Relaxed structures from a DFT study of Cu on Ta's site in LiTaO3 (R3c)

They can include metastable forms and reference structures, such as a clean host or a free molecule. Learned potentials proposed many of the starting structures, and made any amorphous part.

A periodic cell (CuLi16O48Ta15, charge -4), relaxed in r2SCAN with forces of up to 0.49 eV/Å left:
80
Lattice="5.1374 -8.8982 0 -5.1374 -8.8982 0 -5.1374 -2.9661 -9.201" pbc="T T T"
Li -5.149 -11.789 -9.174
Li -2.621 -7.457 -9.168
Li -7.64 -7.431 -9.167
Li -0.005 -11.856 -8.884
Ta -5.139 -14.827 -8.486
Ta -7.75 -10.376 -8.473
Ta -2.55 -10.412 -8.468
Ta -5.11 -5.888 -8.473
O -4.224 -19.378 -7.616
O -1.648 -11.76 -7.624
O -4.4 -4.448 -7.6
O -4.149 -16.15 -7.488
O -6.777 -15.015 -7.483
O -1.633 -15.029 -7.482
O -4.479 -13.307 -7.491
O -6.717 -11.692 -7.481
O -4.24 -10.581 -7.521
O -1.919 -8.86 -7.49
O -7.044 -8.828 -7.523
O -4.122 -7.278 -7.523
Li -5.136 -8.892 -6.897
Li -2.394 -13.292 -6.784
Li -0.043 -9.061 -6.776
Li -2.69 -4.327 -6.767
Ta -2.581 -16.301 -6.19
Ta -5.139 -11.882 -6.188
Cu 0.001 -11.834 -6.238
Ta -2.556 -7.404 -6.183
O -3.553 -17.64 -5.212
O -3.254 -14.803 -5.208
O -6.106 -13.206 -5.207
O -3.504 -12.046 -5.201
O -5.777 -10.333 -5.209
O -3.568 -8.73 -5.203
O -6.067 -7.616 -5.2
O -0.922 -7.588 -5.206
O -3.224 -5.898 -5.21
O -1.049 -13.272 -5.097
O -0.7 -10.269 -5.076
O -3.399 -3.169 -5.086
Li -2.552 -10.39 -4.613
Li 2.55 -10.385 -4.623
Li -5.128 -5.897 -4.636
Li -0.002 -5.93 -4.459
Ta -2.502 -13.346 -3.92
Ta -0.027 -8.954 -3.921
Ta -5.141 -8.894 -3.866
Ta -2.598 -4.383 -3.906
Li 0.005 -11.857 -3.735
O -1.64 -18.009 -2.903
O -4.242 -13.554 -2.936
O 0.888 -13.554 -2.925
O -1.919 -11.786 -2.923
O 1.032 -10.25 -2.927
O -4.13 -10.205 -2.905
O -4.501 -7.365 -2.907
O 0.659 -7.364 -2.931
O -1.562 -5.799 -2.941
O -1.612 -14.682 -2.824
O -1.635 -9.057 -2.821
O -1.873 -2.95 -2.825
Li -2.537 -7.358 -2.212
Li 2.511 -7.407 -2.207
Li 0.037 -3.003 -2.211
Ta -0.02 -14.792 -1.571
Ta -2.523 -10.378 -1.576
Ta 2.543 -10.413 -1.57
Ta -0.002 -5.926 -1.631
O -3.556 -11.732 -0.657
O 1.886 -8.853 -0.661
O -3.473 -6.097 -0.662
O -0.995 -16.149 -0.612
O -3.219 -8.859 -0.605
O -1.015 -7.248 -0.64
O 1.64 -6.152 -0.636
O -0.641 -4.406 -0.631
O -0.929 -1.681 -0.601
O -0.673 -13.327 -0.528
O 1.606 -11.711 -0.527
O -0.936 -10.546 -0.522

A periodic cell (CuLi16O48Ta15, charge -2, atomic moments summing to 1.9 μB), relaxed in r2SCAN with forces of up to 0.16 eV/Å left:
80
Lattice="5.1374 -8.8982 0 -5.1374 -8.8982 0 -5.1374 -2.9661 -9.201" pbc="T T T"
Li -7.666 -7.429 -9.163
Li -5.139 -11.821 -9.148
Li -2.6 -7.428 -9.149
Li 0.004 -11.882 -8.989
Ta -5.138 -14.83 -8.494
Ta -7.75 -10.39 -8.473
Ta -2.534 -10.41 -8.471
Ta -5.127 -5.886 -8.461
O -4.215 -19.474 -7.509
O -4.146 -16.149 -7.49
O -6.78 -15.025 -7.494
O -1.636 -15.025 -7.497
O -4.483 -13.305 -7.496
O -6.711 -11.692 -7.504
O -1.568 -11.707 -7.516
O -4.218 -10.588 -7.519
O -1.922 -8.862 -7.5
O -7.058 -8.838 -7.524
O -4.129 -7.256 -7.517
O -4.485 -4.403 -7.513
Li -5.131 -8.896 -6.873
Li -2.466 -13.311 -6.805
Li -0.025 -9.017 -6.787
Li -2.644 -4.391 -6.837
Cu 0 -11.854 -6.254
Ta -2.575 -16.317 -6.19
Ta -5.137 -11.863 -6.192
Ta -2.564 -7.411 -6.187
O -3.557 -17.627 -5.203
O -3.215 -14.779 -5.218
O -6.143 -13.184 -5.219
O -3.51 -12.056 -5.201
O -5.786 -10.329 -5.217
O -3.571 -8.737 -5.215
O -6.063 -7.613 -5.207
O -0.921 -7.616 -5.209
O -3.217 -5.899 -5.209
O -0.992 -13.153 -5.135
O -0.63 -10.352 -5.13
O -3.536 -3.164 -5.114
Li -5.132 -5.89 -4.674
Li -2.55 -10.404 -4.633
Li 2.542 -10.385 -4.622
Li 0.002 -5.933 -4.506
Ta -2.532 -13.342 -3.914
Ta -5.138 -8.895 -3.859
Ta -0.016 -8.929 -3.903
Ta -2.591 -4.411 -3.914
Li 0.009 -11.865 -3.592
O -1.643 -18.004 -2.901
O -1.586 -14.675 -2.887
O 0.917 -13.562 -2.907
O -4.208 -13.546 -2.918
O -1.927 -11.797 -2.916
O -4.133 -10.211 -2.9
O 1.015 -10.223 -2.91
O -1.645 -9.074 -2.879
O -4.493 -7.372 -2.899
O 0.653 -7.367 -2.92
O -1.565 -5.765 -2.923
O -1.903 -2.926 -2.888
Li -2.564 -7.387 -2.244
Li 2.553 -7.416 -2.244
Li 0.02 -2.977 -2.214
Ta -0.018 -14.792 -1.581
Ta -2.53 -10.386 -1.578
Ta 2.546 -10.41 -1.576
Ta 0.001 -5.926 -1.593
O -1.003 -16.152 -0.619
O -3.56 -11.696 -0.609
O -3.217 -8.852 -0.61
O 1.917 -8.862 -0.613
O -1.013 -7.241 -0.615
O -3.503 -6.124 -0.607
O 1.64 -6.146 -0.607
O -0.634 -4.394 -0.617
O -0.923 -1.683 -0.609
O -0.673 -13.331 -0.544
O 1.607 -11.711 -0.547
O -0.938 -10.543 -0.54

A periodic cell (CuLi16O48Ta15), relaxed in r2SCAN with forces of up to 0.21 eV/Å left:
80
Lattice="5.1374 -8.8982 0 -5.1374 -8.8982 0 -5.1374 -2.9661 -9.201" pbc="T T T"
Li -5.125 -11.863 -9.164
Li -7.694 -7.436 -9.172
Li -2.571 -7.425 -9.168
Li 0.006 -11.876 -9.016
Ta -5.136 -14.84 -8.465
Ta -7.717 -10.402 -8.475
Ta -2.55 -10.402 -8.473
Ta -5.138 -5.926 -8.467
O -4.233 -19.529 -7.496
O -4.136 -16.161 -7.496
O -6.778 -15.038 -7.499
O -1.637 -15.043 -7.518
O -4.482 -13.309 -7.505
O -6.702 -11.704 -7.516
O -1.523 -11.713 -7.493
O -4.206 -10.602 -7.515
O -7.062 -8.855 -7.522
O -1.923 -8.859 -7.529
O -4.13 -7.259 -7.511
O -4.499 -4.38 -7.49
Li -5.134 -8.91 -6.867
Li -2.473 -13.333 -6.822
Li -0.026 -8.995 -6.824
Li -2.627 -4.397 -6.826
Cu 0.005 -11.875 -6.26
Ta -2.56 -16.337 -6.183
Ta -5.13 -11.871 -6.182
Ta -2.572 -7.434 -6.184
O -0.625 -10.368 -5.27
O -3.544 -17.643 -5.196
O -3.163 -14.769 -5.232
O -6.171 -13.174 -5.226
O -0.986 -13.148 -5.249
O -3.504 -12.062 -5.192
O -5.779 -10.334 -5.224
O -3.568 -8.757 -5.219
O -0.918 -7.679 -5.228
O -6.049 -7.628 -5.216
O -3.208 -5.914 -5.2
O -3.531 -3.184 -5.249
Li -2.536 -10.409 -4.624
Li -5.13 -5.907 -4.631
Li 0.006 -5.944 -4.556
Li -2.587 -1.504 -4.619
Ta -2.528 -13.322 -3.903
Ta 0.015 -8.96 -3.899
Ta -5.136 -8.909 -3.871
Ta -2.622 -4.442 -3.906
O -1.644 -18.004 -2.906
O -1.546 -14.672 -2.937
O -4.185 -13.574 -2.927
O 0.919 -13.559 -2.894
O -1.913 -11.821 -2.892
O -4.136 -10.232 -2.903
O 1.006 -10.238 -2.892
O -1.646 -9.133 -2.942
O -4.48 -7.378 -2.91
O 0.627 -7.391 -2.932
O -1.566 -5.743 -2.92
O -1.932 -2.911 -2.946
Li 0.004 -11.875 -2.256
Li -2.554 -7.421 -2.281
Li 2.56 -7.419 -2.282
Li 0 -2.988 -2.284
Ta -0.014 -14.851 -1.579
Ta -2.563 -10.382 -1.576
Ta 2.589 -10.409 -1.577
Ta 0.002 -5.942 -1.595
O -1.012 -16.168 -0.62
O -0.643 -13.309 -0.612
O -3.555 -11.685 -0.573
O 1.577 -11.72 -0.61
O -0.918 -10.586 -0.603
O 1.947 -8.88 -0.585
O -3.202 -8.841 -0.624
O -1.015 -7.249 -0.619
O 1.642 -6.169 -0.617
O -3.517 -6.147 -0.575
O -0.619 -4.398 -0.625
O -0.909 -1.702 -0.61

A periodic cell (CuLi16O48Ta15, atomic moments summing to 1.8 μB), relaxed in r2SCAN with forces of up to 0.18 eV/Å left:
80
Lattice="5.1374 -8.8982 0 -5.1374 -8.8982 0 -5.1374 -2.9661 -9.201" pbc="T T T"
Li -2.564 -16.314 -9.172
Li -5.134 -11.845 -9.164
Li -2.559 -7.429 -9.178
Li 0.006 -11.876 -9.04
Ta -5.142 -14.819 -8.475
Ta -7.736 -10.403 -8.467
Ta -2.541 -10.422 -8.464
Ta -5.124 -5.918 -8.473
O -4.454 -4.412 -7.552
O -4.235 -19.519 -7.476
O -4.131 -16.14 -7.512
O -1.631 -15.05 -7.524
O -6.776 -15.046 -7.501
O -4.483 -13.299 -7.511
O -6.702 -11.698 -7.522
O -1.515 -11.722 -7.497
O -4.205 -10.597 -7.517
O -7.074 -8.857 -7.516
O -1.899 -8.88 -7.51
O -4.127 -7.28 -7.525
Li -5.111 -17.817 -6.898
Li -5.145 -8.917 -6.871
Li -2.474 -13.339 -6.831
Li -2.62 -4.397 -6.838
Cu 0.019 -11.924 -6.299
Ta -2.564 -16.322 -6.193
Ta -5.135 -11.862 -6.184
Ta -2.588 -7.442 -6.2
O -0.977 -13.162 -5.255
O -3.534 -3.216 -5.261
O -3.587 -17.637 -5.224
O -3.169 -14.764 -5.236
O -6.161 -13.172 -5.234
O -3.511 -12.054 -5.195
O -0.726 -10.421 -5.161
O -5.79 -10.326 -5.225
O -3.587 -8.748 -5.219
O -0.919 -7.712 -5.238
O -6.063 -7.619 -5.215
O -3.198 -5.93 -5.201
Li 2.515 -10.411 -4.654
Li -2.637 -10.381 -4.566
Li -5.13 -5.9 -4.63
Li 0.003 -5.899 -4.549
Ta -2.506 -13.314 -3.924
Ta -5.158 -8.892 -3.873
Ta -2.621 -4.431 -3.922
Ta 0.032 -8.842 -3.838
O -1.944 -2.895 -2.96
O -1.663 -17.987 -2.916
O -1.546 -14.655 -2.929
O 0.93 -13.558 -2.892
O -4.164 -13.548 -2.926
O -1.898 -11.777 -2.934
O -4.14 -10.208 -2.907
O 0.976 -10.226 -2.921
O -1.628 -9.078 -2.908
O -4.489 -7.369 -2.911
O 0.684 -7.337 -2.917
O -1.542 -5.734 -2.935
Li 0.003 -11.873 -2.257
Li -2.559 -7.385 -2.273
Li 0.002 -2.974 -2.302
Li 2.589 -7.388 -2.242
Ta -0.01 -14.838 -1.581
Ta -2.566 -10.377 -1.581
Ta 2.58 -10.398 -1.591
Ta 0.006 -5.899 -1.57
O -1.008 -16.158 -0.621
O -0.64 -13.295 -0.618
O -3.554 -11.705 -0.619
O 1.566 -11.704 -0.624
O -0.927 -10.576 -0.601
O 1.938 -8.864 -0.603
O -3.207 -8.842 -0.62
O -1.009 -7.222 -0.618
O -3.513 -6.138 -0.58
O 1.644 -6.147 -0.595
O -0.646 -4.375 -0.637
O -0.925 -1.697 -0.626

A periodic cell (CuLi16O48Ta15, charge +2), relaxed in r2SCAN with forces of up to 0.23 eV/Å left:
80
Lattice="5.1374 -8.8982 0 -5.1374 -8.8982 0 -5.1374 -2.9661 -9.201" pbc="T T T"
Li -5.102 -11.918 -9.156
Li -7.692 -7.416 -9.166
Li -2.565 -7.383 -9.138
Ta -5.142 -14.852 -8.487
Ta -7.709 -10.397 -8.463
Ta -2.568 -10.373 -8.491
Ta -5.135 -5.894 -8.489
O -4.305 -19.422 -7.566
O -1.589 -11.774 -7.57
O -4.477 -4.285 -7.581
O -4.113 -16.108 -7.477
O -6.788 -15.056 -7.528
O -1.625 -14.995 -7.524
O -4.55 -13.285 -7.516
O -4.218 -10.604 -7.515
O -1.948 -8.853 -7.531
O -7.053 -8.838 -7.522
O -4.134 -7.211 -7.504
O -6.78 -11.695 -7.424
Li -7.71 -13.405 -6.971
Li -2.656 -13.373 -6.97
Li -5.125 -8.887 -6.852
Li -0.033 -8.888 -6.863
Cu -0.079 -11.721 -6.499
Ta -2.509 -16.319 -6.197
Ta -5.138 -11.852 -6.181
Ta -2.58 -7.422 -6.193
O -0.694 -10.21 -5.428
O -3.523 -17.583 -5.189
O -3.029 -14.678 -5.247
O -6.208 -13.15 -5.196
O -3.455 -12.1 -5.228
O -5.758 -10.328 -5.209
O -3.555 -8.737 -5.213
O -6.016 -7.629 -5.226
O -0.916 -7.61 -5.241
O -3.197 -5.852 -5.222
O -0.405 -12.972 -5.115
O 0.784 -12.252 -4.917
Li -5.076 -14.891 -4.652
Li -2.518 -10.407 -4.661
Li -5.071 -6.05 -4.519
Li -2.457 -19.104 -4.428
Ta -5.101 -8.914 -3.863
Ta 0.01 -8.913 -3.931
Ta -2.68 -13.32 -3.8
Ta -2.516 -4.589 -3.808
O -1.534 -14.616 -2.96
O -1.636 -9.124 -2.966
O -2.013 -2.908 -3.023
O -1.638 -18.016 -2.934
O -4.263 -13.531 -2.889
O -1.899 -11.807 -2.935
O -4.129 -10.237 -2.895
O 1.002 -10.202 -2.94
O -4.487 -7.362 -2.915
O 0.625 -7.346 -2.94
O 0.971 -13.598 -2.845
O -1.581 -5.843 -2.838
Li -2.541 -16.326 -2.341
Li 0.019 -11.868 -2.304
Li -2.604 -7.505 -2.255
Li -0.064 -2.924 -2.238
Ta -0.013 -14.837 -1.559
Ta -2.536 -10.382 -1.593
Ta 2.549 -10.394 -1.588
Ta 0.008 -5.991 -1.512
O -0.919 -1.731 -0.683
O -1.032 -16.172 -0.646
O -0.655 -13.31 -0.601
O -3.545 -11.669 -0.579
O 1.569 -11.714 -0.62
O -0.902 -10.588 -0.624
O 1.921 -8.868 -0.606
O -3.159 -8.823 -0.644
O -3.515 -6.15 -0.553
O 1.668 -6.134 -0.614
O -0.616 -4.411 -0.608
O -0.974 -7.286 -0.539
Li -5.125 -8.912 -0.008

A periodic cell (CuLi16O48Ta15, charge +2, atomic moments summing to 1.8 μB), relaxed in r2SCAN with forces of up to 0.32 eV/Å left:
80
Lattice="5.1374 -8.8982 0 -5.1374 -8.8982 0 -5.1374 -2.9661 -9.201" pbc="T T T"
Li -7.681 -16.254 -9.165
Li -5.123 -11.894 -9.156
Li -7.686 -7.41 -9.157
Ta -5.12 -14.841 -8.493
Ta -2.575 -10.359 -8.511
Ta -5.118 -5.877 -8.474
Ta -7.74 -10.392 -8.44
O -1.603 -11.814 -7.701
O -4.477 -4.333 -7.573
O -4.249 -19.428 -7.502
O -4.1 -16.11 -7.494
O -6.77 -15.07 -7.533
O -1.619 -15.002 -7.516
O -4.531 -13.285 -7.521
O -4.209 -10.594 -7.523
O -1.901 -8.9 -7.477
O -7.045 -8.836 -7.515
O -4.113 -7.225 -7.511
O -6.748 -11.701 -7.448
Li -7.702 -13.401 -7.025
Li -2.646 -13.369 -6.977
Li -5.088 -17.751 -6.867
Li -5.123 -8.888 -6.862
Cu -0.188 -11.792 -6.562
Ta -2.506 -16.316 -6.196
Ta -5.134 -11.846 -6.189
Ta -2.57 -7.421 -6.204
O -0.743 -10.368 -5.315
O -3.56 -17.588 -5.211
O -3.062 -14.702 -5.238
O -6.189 -13.149 -5.197
O -3.455 -12.098 -5.236
O -5.752 -10.32 -5.215
O -3.554 -8.719 -5.212
O -6.021 -7.624 -5.216
O -0.9 -7.643 -5.237
O -3.174 -5.824 -5.24
O -0.643 -13.139 -5.113
O 0.403 -12.273 -4.851
Li -5.054 -14.853 -4.701
Li -2.594 -10.403 -4.547
Li -5.046 -6.062 -4.49
Li -2.46 -19.079 -4.444
Ta -5.098 -8.903 -3.866
Ta 0.036 -8.813 -3.859
Ta -2.658 -13.325 -3.814
Ta -2.474 -4.605 -3.795
O 1.007 -10.205 -2.976
O -2.006 -2.907 -3.039
O -1.632 -18.009 -2.941
O -1.526 -14.614 -2.945
O 0.991 -13.59 -2.872
O -4.251 -13.532 -2.892
O -1.9 -11.797 -2.943
O -4.11 -10.224 -2.909
O -1.614 -9.1 -2.935
O -4.474 -7.355 -2.923
O 0.681 -7.325 -2.906
O -1.55 -5.865 -2.847
Li -2.494 -16.309 -2.313
Li 0.024 -11.858 -2.306
Li -2.592 -7.486 -2.193
Li -0.034 -2.918 -2.233
Ta 0.013 -14.829 -1.559
Ta -2.535 -10.379 -1.581
Ta 2.556 -10.384 -1.602
Ta 0.011 -5.945 -1.477
O -1.014 -16.155 -0.656
O 1.913 -8.847 -0.651
O -0.917 -1.738 -0.695
O -0.632 -13.297 -0.614
O -3.547 -11.684 -0.603
O 1.577 -11.704 -0.631
O -0.897 -10.585 -0.623
O -3.167 -8.829 -0.63
O -3.479 -6.145 -0.586
O 1.689 -6.094 -0.602
O -0.639 -4.403 -0.604
O -0.962 -7.268 -0.547
Li -0.015 -0.022 -0.038

A periodic cell (CuLi16O48Ta15, charge +4), relaxed in r2SCAN with forces of up to 0.36 eV/Å left:
80
Lattice="5.1374 -8.8982 0 -5.1374 -8.8982 0 -5.1374 -2.9661 -9.201" pbc="T T T"
Li -5.093 -11.931 -9.153
Li -2.628 -16.326 -9.124
Li -2.579 -7.381 -9.115
Ta -5.156 -14.85 -8.529
Ta -7.663 -10.414 -8.506
Ta -2.567 -10.379 -8.501
Ta -5.178 -5.941 -8.513
O -4.365 -19.323 -7.758
O -1.547 -11.855 -7.611
O -4.432 -4.311 -7.597
O -4.11 -16.073 -7.455
O -6.74 -15.107 -7.454
O -4.597 -13.322 -7.469
O -4.206 -10.647 -7.497
O -1.913 -8.935 -7.453
O -7.083 -8.849 -7.506
O -4.119 -7.217 -7.495
O -1.604 -14.979 -7.438
O -6.816 -11.698 -7.406
Li -2.691 -13.392 -6.971
Li -5.115 -17.671 -6.945
Li -5.136 -8.909 -6.856
Li -2.53 -4.545 -6.915
Cu 0.036 -11.778 -6.746
Ta -2.511 -16.336 -6.176
Ta -5.153 -11.84 -6.167
Ta -2.616 -7.471 -6.171
Li -5.142 -14.855 -5.583
O -3.585 -17.607 -5.189
O -3.126 -14.718 -5.224
O -6.22 -13.179 -5.209
O -3.481 -12.13 -5.203
O 1.325 -11.899 -5.205
O -0.566 -10.694 -5.208
O -5.801 -10.337 -5.2
O -3.583 -8.784 -5.202
O -0.914 -7.729 -5.23
O -6.034 -7.633 -5.194
O -3.199 -5.889 -5.199
O 0.007 -11.883 -4.637
Li -2.621 -10.433 -4.515
Li 2.588 -10.297 -4.493
Li -5.039 -6.106 -4.436
Ta -5.145 -8.934 -3.855
Ta -2.842 -13.384 -3.759
Ta 0.081 -8.727 -3.8
Ta -2.474 -4.623 -3.795
O -1.568 -14.608 -2.993
O -1.971 -11.861 -2.956
O -1.601 -9.163 -2.977
O -2.001 -2.955 -2.968
O -1.653 -18.043 -2.905
O 0.927 -13.594 -2.935
O -4.129 -10.234 -2.893
O 1 -10.178 -2.913
O -4.523 -7.379 -2.905
O -4.36 -13.476 -2.759
O 0.729 -7.321 -2.793
O -1.609 -5.884 -2.768
Li -2.466 -16.332 -2.285
Li -0.012 -11.871 -2.313
Li -2.635 -7.546 -2.298
Li -0.094 -2.862 -2.255
Ta -0.051 -14.812 -1.607
Ta -2.543 -10.411 -1.602
Ta 2.526 -10.423 -1.595
Ta -0.021 -5.95 -1.465
O -1.086 -16.148 -0.701
O -3.148 -8.835 -0.675
O -0.926 -1.755 -0.672
O -0.69 -13.312 -0.611
O -3.556 -11.675 -0.554
O 1.555 -11.749 -0.616
O -0.903 -10.6 -0.628
O 1.932 -8.905 -0.554
O -3.551 -6.141 -0.553
O -0.966 -7.311 -0.525
O 1.629 -6.114 -0.516
O -0.695 -4.435 -0.51
Li -5.131 -8.899 -0.296

A periodic cell (CuLi16O48Ta15, charge +4, atomic moments summing to 1.8 μB), relaxed in r2SCAN with forces of up to 0.59 eV/Å left:
80
Lattice="5.1374 -8.8982 0 -5.1374 -8.8982 0 -5.1374 -2.9661 -9.201" pbc="T T T"
Li -5.105 -11.926 -9.152
Li -2.631 -16.336 -9.132
Li -2.566 -7.377 -9.138
Ta -5.151 -14.856 -8.532
Ta -7.676 -10.4 -8.501
Ta -2.564 -10.383 -8.504
Ta -5.172 -5.954 -8.506
O -4.342 -19.308 -7.736
O -1.56 -11.889 -7.655
O -4.417 -4.315 -7.658
O -4.11 -16.081 -7.456
O -6.742 -15.12 -7.468
O -4.601 -13.336 -7.463
O -4.207 -10.654 -7.501
O -7.074 -8.84 -7.506
O -4.119 -7.239 -7.501
O -1.595 -14.98 -7.421
O -6.809 -11.693 -7.418
O -1.902 -8.96 -7.428
Li -7.648 -13.443 -6.97
Li -2.703 -13.396 -6.971
Li -5.109 -17.687 -6.933
Li -5.138 -8.919 -6.866
Cu -0.014 -11.862 -6.762
Ta -2.518 -16.343 -6.173
Ta -5.155 -11.838 -6.171
Ta -2.625 -7.47 -6.181
Li -5.144 -14.828 -5.625
O -0.633 -10.799 -5.258
O -3.616 -17.637 -5.2
O -3.139 -14.734 -5.216
O -6.232 -13.175 -5.22
O -3.482 -12.144 -5.205
O 1.248 -11.989 -5.236
O -5.793 -10.336 -5.2
O -3.577 -8.782 -5.198
O -0.913 -7.681 -5.222
O -6.046 -7.639 -5.185
O -3.207 -5.89 -5.208
Li -2.52 -19.183 -4.489
Li -2.648 -10.442 -4.483
O 0.147 -11.642 -4.434
Li -5.042 -6.107 -4.425
Ta -5.14 -8.929 -3.854
Ta 0.062 -8.655 -3.799
Ta -2.476 -4.631 -3.8
Ta -2.843 -13.392 -3.749
O -1.563 -14.608 -2.993
O 0.922 -13.596 -2.953
O -1.969 -11.862 -2.958
O -1.598 -9.152 -2.981
O -2.03 -2.941 -2.995
O -1.644 -18.042 -2.899
O -4.121 -10.237 -2.9
O 0.99 -10.133 -2.904
O -4.517 -7.379 -2.907
O 0.748 -7.287 -2.796
O -1.599 -5.881 -2.77
O -4.359 -13.464 -2.747
Li -2.446 -16.322 -2.281
Li -2.635 -7.525 -2.256
Li -0.099 -2.856 -2.271
Li -0.034 -11.899 -2.234
Ta -0.022 -14.818 -1.598
Ta -2.544 -10.405 -1.599
Ta 2.539 -10.424 -1.589
Ta -0.021 -5.939 -1.447
O -1.08 -16.145 -0.697
O -3.148 -8.833 -0.678
O -0.924 -1.769 -0.682
O -0.679 -13.309 -0.622
O 1.554 -11.754 -0.625
O -3.555 -11.68 -0.557
O -0.903 -10.605 -0.63
O 1.926 -8.906 -0.57
O -3.524 -6.14 -0.582
O -0.961 -7.311 -0.536
O 1.633 -6.111 -0.508
O -0.709 -4.432 -0.506
Li -5.136 -8.912 -0.28

A periodic cell (CuLi16O48Ta15, charge -3, atomic moments summing to 1 μB), relaxed in r2SCAN with forces of up to 0.46 eV/Å left:
80
Lattice="5.1374 -8.8982 0 -5.1374 -8.8982 0 -5.1374 -2.9661 -9.201" pbc="T T T"
Li -5.142 -11.812 -9.164
Li -7.655 -7.431 -9.159
Li -2.605 -7.449 -9.16
Li 0.013 -11.894 -8.953
Ta -5.139 -14.83 -8.491
Ta -7.758 -10.393 -8.463
Ta -2.527 -10.418 -8.456
Ta -5.112 -5.922 -8.492
O -4.371 -4.483 -7.64
O -4.206 -19.476 -7.513
O -4.145 -16.152 -7.49
O -6.78 -15.028 -7.493
O -1.626 -15.033 -7.491
O -4.481 -13.309 -7.491
O -6.703 -11.692 -7.499
O -1.567 -11.724 -7.537
O -4.214 -10.592 -7.513
O -1.909 -8.866 -7.492
O -7.06 -8.84 -7.515
O -4.121 -7.296 -7.53
Li -5.135 -8.9 -6.888
Li -2.431 -13.31 -6.799
Li -0.023 -9.035 -6.77
Li -2.655 -4.363 -6.804
Cu 0 -11.877 -6.255
Ta -2.576 -16.308 -6.19
Ta -5.134 -11.87 -6.186
Ta -2.562 -7.409 -6.183
O -3.562 -17.622 -5.204
O -3.219 -14.776 -5.219
O -6.139 -13.188 -5.22
O -3.51 -12.047 -5.198
O -5.785 -10.327 -5.216
O -3.571 -8.73 -5.205
O -6.064 -7.611 -5.202
O -0.927 -7.564 -5.197
O -3.231 -5.897 -5.217
O -1.013 -13.172 -5.122
O -0.713 -10.237 -5.064
O -3.514 -3.184 -5.115
Li 0.001 -14.785 -4.638
Li -2.569 -10.382 -4.601
Li 2.523 -10.387 -4.638
Li 0.007 -5.912 -4.487
Ta -2.512 -13.337 -3.917
Ta -5.144 -8.89 -3.861
Ta -0.049 -8.933 -3.909
Ta -2.604 -4.397 -3.917
Li -0.009 -11.83 -3.671
O -1.642 -17.996 -2.897
O -1.59 -14.675 -2.864
O 0.903 -13.56 -2.911
O -4.211 -13.541 -2.932
O -1.917 -11.78 -2.927
O -4.129 -10.204 -2.91
O 1.017 -10.219 -2.913
O -4.497 -7.366 -2.901
O 0.66 -7.338 -2.926
O -1.574 -5.765 -2.933
O -1.902 -2.924 -2.883
O -1.641 -9.039 -2.807
Li -2.558 -7.368 -2.216
Li 2.53 -7.41 -2.222
Li 0.025 -2.988 -2.235
Ta -0.018 -14.794 -1.572
Ta -2.53 -10.387 -1.573
Ta 2.541 -10.416 -1.577
Ta 0.008 -5.942 -1.616
O -3.556 -11.746 -0.674
O -0.995 -16.156 -0.609
O -3.223 -8.858 -0.599
O 1.917 -8.861 -0.617
O -1.013 -7.239 -0.617
O 1.644 -6.154 -0.612
O -3.497 -6.122 -0.615
O -0.648 -4.411 -0.649
O -0.93 -1.696 -0.617
O -0.674 -13.332 -0.537
O 1.605 -11.714 -0.54
O -0.943 -10.547 -0.524

A periodic cell (CuLi16O48Ta15, charge -1, atomic moments summing to 1 μB), relaxed in r2SCAN with forces of up to 0.16 eV/Å left:
80
Lattice="5.1374 -8.8982 0 -5.1374 -8.8982 0 -5.1374 -2.9661 -9.201" pbc="T T T"
Li -7.679 -7.431 -9.153
Li -5.126 -11.837 -9.143
Li -2.592 -7.421 -9.146
Li 0.003 -11.888 -9.025
Ta -5.138 -14.831 -8.495
Ta -7.75 -10.407 -8.467
Ta -2.522 -10.407 -8.461
Ta -5.124 -5.9 -8.473
O -4.235 -19.519 -7.469
O -4.142 -16.146 -7.488
O -6.78 -15.032 -7.496
O -1.628 -15.032 -7.505
O -4.491 -13.304 -7.493
O -6.714 -11.692 -7.499
O -1.516 -11.711 -7.473
O -4.199 -10.597 -7.515
O -7.075 -8.852 -7.517
O -1.909 -8.868 -7.496
O -4.126 -7.271 -7.529
O -4.459 -4.416 -7.535
Li -5.136 -8.901 -6.865
Li -2.479 -13.321 -6.821
Li -0.013 -8.99 -6.785
Li -2.624 -4.405 -6.844
Cu 0.002 -11.86 -6.251
Ta -2.569 -16.316 -6.192
Ta -5.136 -11.862 -6.188
Ta -2.57 -7.415 -6.192
O -3.564 -17.614 -5.198
O -3.182 -14.756 -5.227
O -6.163 -13.173 -5.22
O -0.951 -13.111 -5.158
O -3.507 -12.053 -5.199
O -5.782 -10.326 -5.22
O -3.571 -8.732 -5.214
O -6.062 -7.616 -5.21
O -0.928 -7.608 -5.205
O -3.224 -5.892 -5.218
O -3.588 -3.152 -5.154
O -0.646 -10.343 -5.118
Li -5.131 -5.901 -4.668
Li -2.599 -19.263 -4.631
Li -2.562 -10.387 -4.619
Li 0.011 -5.921 -4.534
Ta -2.55 -13.323 -3.906
Ta -5.139 -8.893 -3.857
Ta -0.021 -8.914 -3.9
Ta -2.6 -4.449 -3.909
Li 0.004 -11.841 -3.557
O -1.645 -18.005 -2.9
O -1.577 -14.659 -2.909
O 0.915 -13.56 -2.907
O -4.199 -13.547 -2.919
O -1.923 -11.793 -2.918
O -4.13 -10.208 -2.902
O 1.009 -10.205 -2.9
O -1.644 -9.071 -2.876
O -4.499 -7.363 -2.9
O 0.648 -7.351 -2.911
O -1.572 -5.752 -2.916
O -1.932 -2.917 -2.935
Li 2.565 -7.422 -2.251
Li -2.58 -7.397 -2.244
Li 0.008 -2.961 -2.243
Ta -0.022 -14.793 -1.579
Ta -2.529 -10.386 -1.577
Ta 2.543 -10.419 -1.581
Ta 0.007 -5.941 -1.57
O -1.006 -16.157 -0.619
O -3.558 -11.703 -0.617
O 1.603 -11.716 -0.553
O 1.947 -8.876 -0.576
O -3.217 -8.847 -0.609
O -1.017 -7.241 -0.596
O 1.645 -6.159 -0.59
O -3.519 -6.136 -0.581
O -0.638 -4.403 -0.628
O -0.923 -1.705 -0.627
O -0.676 -13.333 -0.547
O -0.941 -10.543 -0.538
